Calculated properties

- ZrNbCN in P4/mmm, no. 123: DFT-PBEsol density of states N(E) averaged over approximately EF ± 0.2 eV 0.357 states/eV per atom, mean Fermi velocity ⟨vF⟩ 7.897 10⁵ m/s
- InGa₂AlO₆ in R3, no. 146: DFT-PBEsol conduction-band effective mass 0.24 m₀
- HgZnSSe in R3m, no. 160, +2% biaxial strain in the (0001) plane, other dimensions held: Stillinger-Weber (force field) energy difference ΔE with respect to the unstrained lattice 9.283 meV per atom, mean in-plane stress σ∥ (positive = tensile) 3.081 GPa
- Mg7Sn in P-6m2: DFT-PBEsol formation energy per atom -0.06 eV per atom
- moissanite-6H (SiC), +4.5% biaxial strain in the (0001) plane: WC calculated electronic band gap 1.59 eV [measured: unstrained SiC (6H, P63mc): band gap 3.03 eV]
- Y₂Ga₃N₅ in Immm, no. 71: DFT-PBEsol (remark: without LO-TO splitting) maximum zone-center phonon frequency (no LO-TO splitting) 645 cm-1
- PtS₂ in P3̄m1, no. 164: PBE+D3(BJ) bulk elastic modulus 61 GPa
- CdMn2Te3 in P3m1, -2% uniaxial strain along [0001]: DFT-PBE V/N 25.4 Å³/atom
- AlN, free-standing 2D crystal: DFT-r2SCAN conduction-band effective mass 0.53 m₀
- WPCl in P6̄m2, no. 187, at 1 GPa: rev-vdW-DF2 calculated electronic band gap 0.00 eV
- InGaAl₂O₆ in R3, no. 146: SevenNet-0 (machine-learned potential) shear modulus (VRH average) 80.67 GPa, modulus of elasticity (Hill average) 211.2 GPa, elastic stiffness coefficient c11 339.1 GPa, elastic stiffness coefficient c12 152.1 GPa, elastic stiffness coefficient c13 101.1 GPa, elastic stiffness coefficient c33 288.2 GPa
- Eu₃Co₃Sb₄ in I4̄3d, no. 220: PBE+U net magnetization 2.40 μB/atom
- Mn₂O₃ in Cmcm, no. 63: DFT-PBE (remark: doubtful: it includes the strain energy of another functional's geometry) ΔE relative to Ia3̄ 198.4 meV per atom
- tetragonal BaTiO3 in P4mm, +1% uniaxial strain along [001]: rigid-ion Morse (force field) (remark: doubtful) energy difference ΔE with respect to the unstrained lattice 0.512 meV per atom, uniaxial stress (+ tensile, − compressive) 1.268 GPa
- Cu₂GaInSe₄ in I4̄, no. 82, -1.2% biaxial strain in the (001) plane: PBE0 (remark: doubtful: it includes the strain energy of another functional's geometry) energy difference ΔE with respect to the unstrained lattice 4.425 meV per atom
- cotunnite-type SrH2 in Pnma, -3.6% biaxial strain in the (001) plane: DFT-PBE lowest zone-center optical phonon frequency (negative if imaginary) 78.23 cm-1, mean electronic dielectric constant ε∞ 4.162, polarization-averaged long-wavelength refractive index 2.040
- Zn₂SeTe in Cm, no. 8: Stillinger-Weber (force field) V/N 25.6 Å³/atom
- Cd₄Te₃Se in P4̄3m, no. 215: PET-OMAD-S (machine-learned potential) (remark: without LO-TO splitting) maximum zone-center phonon frequency (no LO-TO splitting) 165 cm-1
- Ga₈As₇P in P3m1, no. 156, -2.4% biaxial strain in the (0001) plane, other dimensions held: DFT-PBEsol calculated minimum vertical band gap 0.762 eV
- VCuBr₂F in P2/m, no. 10: rSCAN (remark: doubtful: it includes the strain energy of another functional's geometry) formation energy per atom -1.29 eV per atom
- cubic BaZrO₃ in Pm3̄m, no. 221, +1.2% uniaxial strain along [111]: revPBE mh* (harmonic average over directions) 1.274 m₀, energy difference ΔE with respect to the unstrained lattice 1.340 meV per atom, uniaxial stress (+ tensile, − compressive) 2.522 GPa
- FeCo₉ in Amm2, no. 38: DFT-PBE length of lattice vector a 4.061 angstrom, b-axis lattice constant 2.497 angstrom, unit-cell parameter c 21.60 angstrom, ρ 8.888 g/cc, average nearest-neighbor distance 2.482 angstrom, smallest first-neighbour distance of iron 2.495 angstrom
- Ca4CI4 in I4/mmm: PET-MAD-S 1.6+D3(BJ) (machine-learned potential) elastic stiffness coefficient c44 29.61 GPa, Hill-averaged Poisson ratio 0.257, polycrystalline longitudinal sound velocity 4.006 km s⁻¹, aggregate shear-wave velocity VS 2.291 km s⁻¹, elastic Debye temperature θD 247.2 K
- RbNaH₂O₂ in Pm, no. 6: DFT-r2SCAN lowest zone-center optical phonon frequency (negative if imaginary) 70.00 cm-1
- TaWMo₃N₅ in P3m1, no. 156: DFT (LDA) formation energy per atom -0.87 eV per atom
- WMo in Cmme, no. 67, -1% biaxial strain in the (010) plane: MACE-MPA-0 (machine-learned potential) energy difference ΔE with respect to the unstrained lattice 5.431 meV per atom, mean in-plane stress σ∥ (positive = tensile) -5.611 GPa
- Cd₃SeTe₂ in P6̄m2, no. 187: MACE-MPA-0 (machine-learned potential) formation energy per atom -0.31 eV per atom
- rocksalt AgBr in Fm3̄m, no. 225, +1% biaxial strain in the (111) plane: AM05 (remark: without LO-TO splitting) maximum zone-center phonon frequency (no LO-TO splitting) 85 cm-1 [measured: unstrained AgBr (Fm-3m): highest zone-centre phonon 85 cm⁻¹ (25 K, far-infrared reflection)]
- LiAgSn₂ in P3̄m1, no. 164, at 1 GPa: CHGNet 0.3.0 (machine-learned potential) V/N 23.0 Å³/atom
- Ca2LaNbO6 in Fm-3m: DFT-PBEsol lowest zone-center optical phonon frequency (negative if imaginary) -247.8 cm-1
- GaAlN₂ in P3m1, no. 156: DFT (LDA) conduction-band effective mass 0.27 m₀
- Li₂PbNb₂O₇ in I4/mmm, no. 139: DFT-PBEsol conduction-band effective mass 0.43 m₀